* Sc6ReO12 in R-3, temperature: 300: Boltzmann equation in the hybrid HSE06 (remark: without scattering by spins) average κ<sub>L</sub> at 300 K (HSE06, BTE) 4.35 W/mK, smallest principal value of the HSE06 BTE lattice thermal conductivity tensor at 300 K 3.92 W/mK, ratio of κ<sub>L</sub> along the most conductive direction to that along the least conductive at 300 K (Boltzmann transport, HSE06) 1.33
* YMnFeO5 in Pbam, temperature: 300: Boltzmann equation in the hybrid HSE06 (remark: without scattering by spins) average κ<sub>L</sub> at 300 K (HSE06, BTE) 8.71 W/mK, smallest principal value of the HSE06 BTE lattice thermal conductivity tensor at 300 K 6.12 W/mK, ratio of κ<sub>L</sub> along the most conductive direction to that along the least conductive at 300 K (Boltzmann transport, HSE06) 1.73
* α-SnO in P4/nmm, temperature: 300: Boltzmann equation in the hybrid HSE06+D3 (remark: without scattering by electrons) average κ<sub>L</sub> at 300 K (HSE06, BTE) 9.46 W/mK, smallest principal value of the HSE06 BTE lattice thermal conductivity tensor at 300 K 4.85 W/mK, ratio of κ<sub>L</sub> along the most conductive direction to that along the least conductive at 300 K (Boltzmann transport, HSE06) 2.43
* γ-Mg<sub>2</sub>GeO<sub>4</sub>, temperature: 300: Boltzmann equation in the hybrid HSE06 average κ<sub>L</sub> at 300 K (HSE06, BTE) 31.18 W/mK, smallest principal value of the HSE06 BTE lattice thermal conductivity tensor at 300 K 31.18 W/mK, ratio of κ<sub>L</sub> along the most conductive direction to that along the least conductive at 300 K (Boltzmann transport, HSE06) 1.00, average phonon linewidth-to-frequency ratio at 300 K from the Boltzmann transport equation with HSE06 0.87 %, ratio of coherences' conductivity κ<sub>C</sub> to total lattice thermal conductivity at 300 K (Boltzmann equation, HSE06) 2.25 %
* Zn<sub>3</sub>BeTe<sub>4</sub> in P-43m, temperature: 300: Boltzmann equation in the hybrid HSE06 average κ<sub>L</sub> at 300 K (HSE06, BTE) 15.05 W/mK, smallest principal value of the HSE06 BTE lattice thermal conductivity tensor at 300 K 15.05 W/mK, ratio of κ<sub>L</sub> along the most conductive direction to that along the least conductive at 300 K (Boltzmann transport, HSE06) 1.00, average phonon linewidth-to-frequency ratio at 300 K from the Boltzmann transport equation with HSE06 0.65 %, ratio of coherences' conductivity κ<sub>C</sub> to total lattice thermal conductivity at 300 K (Boltzmann equation, HSE06) 0.93 %
* spinel Mg<sub>2</sub>SiO<sub>4</sub>, temperature: 300: Boltzmann equation in the hybrid HSE06 average κ<sub>L</sub> at 300 K (HSE06, BTE) 30.25 W/mK, smallest principal value of the HSE06 BTE lattice thermal conductivity tensor at 300 K 30.25 W/mK, ratio of κ<sub>L</sub> along the most conductive direction to that along the least conductive at 300 K (Boltzmann transport, HSE06) 1.00, average phonon linewidth-to-frequency ratio at 300 K from the Boltzmann transport equation with HSE06 0.87 %, ratio of coherences' conductivity κ<sub>C</sub> to total lattice thermal conductivity at 300 K (Boltzmann equation, HSE06) 2.14 % [experiment: Mg2SiO4 (forsterite, Pnma): thermal conductivity = 3.3 W/(m K) (ceramic)]
* LiCuGa<sub>2</sub>Te<sub>4</sub> in I-4, temperature: 300: Boltzmann equation in the hybrid HSE06 average κ<sub>L</sub> at 300 K (HSE06, BTE) 6.95 W/mK, smallest principal value of the HSE06 BTE lattice thermal conductivity tensor at 300 K 6.58 W/mK, ratio of κ<sub>L</sub> along the most conductive direction to that along the least conductive at 300 K (Boltzmann transport, HSE06) 1.17, average phonon linewidth-to-frequency ratio at 300 K from the Boltzmann transport equation with HSE06 1.40 %, ratio of coherences' conductivity κ<sub>C</sub> to total lattice thermal conductivity at 300 K (Boltzmann equation, HSE06) 1.00 %
* LuSnSbO<sub>6</sub> in P312, temperature: 300: Boltzmann equation in the hybrid HSE06 average κ<sub>L</sub> at 300 K (HSE06, BTE) 13.48 W/mK, smallest principal value of the HSE06 BTE lattice thermal conductivity tensor at 300 K 11.75 W/mK, ratio of κ<sub>L</sub> along the most conductive direction to that along the least conductive at 300 K (Boltzmann transport, HSE06) 1.22, average phonon linewidth-to-frequency ratio at 300 K from the Boltzmann transport equation with HSE06 0.87 %, ratio of coherences' conductivity κ<sub>C</sub> to total lattice thermal conductivity at 300 K (Boltzmann equation, HSE06) 1.17 %
* alpha-Zn<sub>3</sub>V<sub>2</sub>O<sub>8</sub>, temperature: 300: Boltzmann equation in the hybrid HSE06 average κ<sub>L</sub> at 300 K (HSE06, BTE) 2.41 W/mK, smallest principal value of the HSE06 BTE lattice thermal conductivity tensor at 300 K 2.07 W/mK, ratio of κ<sub>L</sub> along the most conductive direction to that along the least conductive at 300 K (Boltzmann transport, HSE06) 1.36, average phonon linewidth-to-frequency ratio at 300 K from the Boltzmann transport equation with HSE06 5.22 %, ratio of coherences' conductivity κ<sub>C</sub> to total lattice thermal conductivity at 300 K (Boltzmann equation, HSE06) 24.60 %
* CuGaTe<sub>2</sub> in P-4m2, temperature: 300: Boltzmann equation in the hybrid HSE06 average κ<sub>L</sub> at 300 K (HSE06, BTE) 11.60 W/mK, smallest principal value of the HSE06 BTE lattice thermal conductivity tensor at 300 K 9.59 W/mK, ratio of κ<sub>L</sub> along the most conductive direction to that along the least conductive at 300 K (Boltzmann transport, HSE06) 1.31, average phonon linewidth-to-frequency ratio at 300 K from the Boltzmann transport equation with HSE06 1.02 %, ratio of coherences' conductivity κ<sub>C</sub> to total lattice thermal conductivity at 300 K (Boltzmann equation, HSE06) 0.32 % [experiment: CuGaTe2 (I-42d): thermal conductivity = 5.5 W/(m K) (polycrystal, 97% dense, 300 K, absolute steady-state method)]
* Ga2SnTe in I-42d, temperature: 300: Boltzmann equation in the hybrid HSE06 average κ<sub>L</sub> at 300 K (HSE06, BTE) 8.37 W/mK, smallest principal value of the HSE06 BTE lattice thermal conductivity tensor at 300 K 7.67 W/mK, ratio of κ<sub>L</sub> along the most conductive direction to that along the least conductive at 300 K (Boltzmann transport, HSE06) 1.14, average phonon linewidth-to-frequency ratio at 300 K from the Boltzmann transport equation with HSE06 1.23 %, ratio of coherences' conductivity κ<sub>C</sub> to total lattice thermal conductivity at 300 K (Boltzmann equation, HSE06) 1.53 %
* MgCd<sub>2</sub>Te<sub>3</sub> in Imm2, temperature: 300: Boltzmann equation in the hybrid HSE06 average κ<sub>L</sub> at 300 K (HSE06, BTE) 5.52 W/mK, smallest principal value of the HSE06 BTE lattice thermal conductivity tensor at 300 K 5.15 W/mK, ratio of κ<sub>L</sub> along the most conductive direction to that along the least conductive at 300 K (Boltzmann transport, HSE06) 1.14, average phonon linewidth-to-frequency ratio at 300 K from the Boltzmann transport equation with HSE06 1.41 %, ratio of coherences' conductivity κ<sub>C</sub> to total lattice thermal conductivity at 300 K (Boltzmann equation, HSE06) 1.16 %
* Ag2HgGeTe4 in I-42m, temperature: 300: Boltzmann equation in the hybrid HSE06 (remark: k-mesh untested) average κ<sub>L</sub> at 300 K (HSE06, BTE) 0.88 W/mK, smallest principal value of the HSE06 BTE lattice thermal conductivity tensor at 300 K 0.87 W/mK, ratio of κ<sub>L</sub> along the most conductive direction to that along the least conductive at 300 K (Boltzmann transport, HSE06) 1.01
* La<sub>2</sub>Sn<sub>2</sub>O<sub>7</sub> pyrochlore, temperature: 300: Boltzmann equation in the hybrid HSE06 average κ<sub>L</sub> at 300 K (HSE06, BTE) 6.53 W/mK, smallest principal value of the HSE06 BTE lattice thermal conductivity tensor at 300 K 6.53 W/mK, ratio of κ<sub>L</sub> along the most conductive direction to that along the least conductive at 300 K (Boltzmann transport, HSE06) 1.00, average phonon linewidth-to-frequency ratio at 300 K from the Boltzmann transport equation with HSE06 2.34 %, ratio of coherences' conductivity κ<sub>C</sub> to total lattice thermal conductivity at 300 K (Boltzmann equation, HSE06) 6.87 %
* Cu<sub>2</sub>AlBSe<sub>4</sub> in I-4, temperature: 300: Boltzmann equation in the hybrid HSE06 average κ<sub>L</sub> at 300 K (HSE06, BTE) 4.39 W/mK, smallest principal value of the HSE06 BTE lattice thermal conductivity tensor at 300 K 4.20 W/mK, ratio of κ<sub>L</sub> along the most conductive direction to that along the least conductive at 300 K (Boltzmann transport, HSE06) 1.14, average phonon linewidth-to-frequency ratio at 300 K from the Boltzmann transport equation with HSE06 2.20 %, ratio of coherences' conductivity κ<sub>C</sub> to total lattice thermal conductivity at 300 K (Boltzmann equation, HSE06) 3.00 %
* Mg2GaSbN4 in Pc, temperature: 300: Boltzmann equation in the hybrid HSE06 average κ<sub>L</sub> at 300 K (HSE06, BTE) 51.94 W/mK, κ<sub>L</sub> along the lowest-κ<sub>L</sub> direction (HSE06, 300 K) 49.06 W/mK, ratio of κ<sub>L</sub> along the most conductive direction to that along the least conductive at 300 K (Boltzmann transport, HSE06) 1.13, average phonon linewidth-to-frequency ratio at 300 K from the Boltzmann transport equation with HSE06 0.44 %, ratio of coherences' conductivity κ<sub>C</sub> to total lattice thermal conductivity at 300 K (Boltzmann equation, HSE06) 0.27 %